zinc blende SiGe, +1.6% biaxial strain in the (001) plane by GFN1-xTB (tight binding) → E_strained − E_unstrained 4.131 meV atom⁻¹, average in-plane stress (tensile positive) 1.742 GPa
cristobalite-type BAsO4 in I-4 by GGA-PBE → volume 12.1 Å3/atom; vs observed: volume 11.26 Å³/atom (diffraction)
VNb2TaC4 in R3m, no. 160 by GGA-PBE → formation enthalpy -0.57 eV per atom
Sc6InN7 in Immm, no. 71 by PET-MAD-S 1.6 (machine-learned potential) → bulk modulus K 195 GPa
HfMoN2 in P4/nmm by GGA-PBE → near-Fermi-level density of states (DOS, window half-width ≈ 0.2 eV) 0.631 states/eV per atom
WMoS2Se2, 2D sheet, +3.2% uniaxial strain along a shortest lattice vector by r²SCAN (remark: without LO-TO splitting) → maximum zone-center phonon frequency (no LO-TO splitting) 403 cm-1
HfZr2TiN4 in Cccm by optB88-vdW → near-Fermi-level density of states (DOS, window half-width ≈ 0.4 eV) 0.362 states/eV per atom
Mg5ZnO6 in P31m, no. 157, at 5 GPa by GGA-PBEsol → static dielectric constant ε0 6.2
Ir2CoNi5Si8 in Pm, no. 6 by MACE-MPA-0 (machine-learned potential) → Voigt–Reuss–Hill shear modulus 75.16 GPa, aggregate Young's modulus Y (VRH) 196.8 GPa, Hill-averaged Poisson ratio 0.309, polycrystalline P-wave velocity 5.882 km/s, transverse acoustic velocity vT in polycrystalline form 3.092 km/s, Debye temperature from elastic wave velocities 441.3 K
alpha-NaAlO2 in R-3m, no. 166, +1.2% biaxial strain in the (0001) plane by GGA-PBE → static dielectric constant ε0 9.3
BaAl2ZrO6 in I-42m, no. 121 by SevenNet-l3i5 (machine-learned potential) (remark: without LO-TO splitting) → maximum zone-center phonon frequency (no LO-TO splitting) 667 cm-1
cubic TiF3 by LDA (remark: doubtful: the cell isn't fully relaxed) → magnetic moment 0.24 μB per atom
NdAlGe in I4_1md, no. 109 by LDA → theoretical density 6.394 g/cm^3, mean nearest-neighbour (NN) spacing 2.671 angstrom, cell length a 4.163 angstrom, lattice constant c 14.62 angstrom, mean distance d_avg of the 12 nearest atoms from the Nd site 3.192 angstrom; vs observed: a = 4.231, c = 14.636 Å (tetragonal LaPtSi type, 173 K, single crystal x-ray diffraction)
CaTiO3 in P4mm, no. 99, on the lattice of PbTiO3 by GGA-PBE (remark: without LO-TO splitting) → maximum zone-center phonon frequency (no LO-TO splitting) 744 cm-1
Na3As-type Rb3Sb, -1.2% biaxial strain in the (0001) plane by GGA-PBEsol → volume 46.7 Å3/atom
MgZn6Se7 in R3m, no. 160 by GGA-PBE → harmonic mean of the directional hole effective masses 0.268 m_0